Simulation summary

cubic antiperovskite Sr₃SnO was studied in DFT-r2SCAN, where its atomic volume equals 27 Å^3/atom.
YGaN2 (I41/amd) was studied in PET-OMat-S (machine-learned potential), where its atomic volume equals 13 Å^3/atom.
As measured, LaPtSn (Pnma) has a volume of 23.63 Å³/atom (diffraction). NP-LaPtSn was studied in PET-OMat-S (machine-learned potential), where its atomic volume equals 24 Å^3/atom.
CdHgSSe (Pmm2) was studied in DFT (LDA), where its atomic volume equals 26 Å^3/atom.
Within rSCAN, LaRe₂SiC (#63) is found to have an atomic volume of 16 Å^3/atom.
NaSnHBr2 (P4/mmm) was studied in DFT-PBEsol, where its atomic volume equals 27 Å^3/atom.
Measurements on Li3N (P6/mmm) find a volume of 11.36 Å³/atom (diffraction). beta-Li₃N was studied in MACE-MPA-0 (machine-learned potential), where its atomic volume equals 9 Å^3/atom.
ordered Mg₀.₂₅Zn₀.₇₅O (#121) was studied in DFT-PBE, where its atomic volume equals 12 Å^3/atom.
When Ba2H3NO6 (P-62m) is measured, the volume is 13.09 Å³/atom (150 K, diffraction). Within DFT-PBEsol, Ba₂H₃NO₆ (#189) is found to have an atomic volume of 13 Å^3/atom.
In experiments on unstrained BN (P63/mmc), the volume is 9.04 Å³/atom (diffraction). Within GFN1-xTB (tight binding), hexagonal BN (uniaxial strain ∥ [11̄00]: +3.6%) is found to have an atomic volume of 9 Å^3/atom.
Within DFT-PBE, ordered TiSi₀.₅Ge₀.₅ (#12) is found to have an atomic volume of 15 Å^3/atom.
Within DFT-PBEsol, Ga3AlP3As (Cm) (-1.5% biaxial strain in the (010) plane) is found to have an atomic volume of 20 Å^3/atom.
Within DFT (LDA), ScInO₃ (#161) is found to have an atomic volume of 12 Å^3/atom.
Al₃PAs₂ (#156) was studied in DFT-r2SCAN, where its atomic volume equals 22 Å^3/atom.
In experiments on TiO2 (P42/mnm) at ambient pressure, the volume is 10.39 Å³/atom (300 K, diffraction). TiO₂ (#137) (P = 2 GPa) was studied in rigid-ion Morse (force field) (remark: doubtful: it relaxed to a cell whose proportions differ from the given one's by over 8%), where its atomic volume equals 11 Å^3/atom.
ordered Si₀.₅Ge₀.₅ (#187) was studied in DFT-PBEsol, where its atomic volume equals 21 Å^3/atom.